| Formula | Symmetry | System | Functional | Remark | Atomic volume [A^3/atom] | expt. |
|---|---|---|---|---|---|---|
| Pt7NiGe2Si6 | Pm | uniaxially strained by +1.6% along [100] | SevenNet-0 (machine-learned potential) | - | 15.4 | - |
| Sc2AlInN4 | Pmm2 | - | GGA-PBEsol | - | 10.9 | - |
| KTaS3 | R3m | under 2 GPa | AM05 | - | 22.1 | - |
| ordered Hg0.5Zn0.5S | P3m1 | under 1 GPa | MACE-MPA-0 (machine-learned potential) | - | 23.0 | - |
| HfTi2IrSi4 | Pm | (001) in-plane biaxial strain of +3% | GGA-PBEsol | - | 15.1 | - |
| Mn2HgSn | Pmmm | - | GGA-PBE | not the ground state | 18.1 | - |
| Ga3Al3Sb5P | P3m1 | - | GGA-PBE | - | 28.6 | - |
| normal spinel MgIn2O4 | - | - | MACE-MPA-0 (machine-learned potential) | - | 13.2 | - |
| C49 TiSi2 | Cmcm | - | SevenNet-0 (machine-learned potential) | - | 14.4 | TiSi2 (Fddd): volume 14.14 Å³/atom (diffraction) |
| TaN | P63/mmc | - | r²SCAN | - | 10.6 | volume 9.89 Å³/atom (diffraction) |
| Ag | - | - | MACE-MPA-0 (machine-learned potential) | - | 18.0 | volume 16.87 Å³/atom (diffraction) |
| B1 PbSe | - | - | RPBE | - | 31.2 | volume 28.45 Å³/atom (120 K, diffraction) |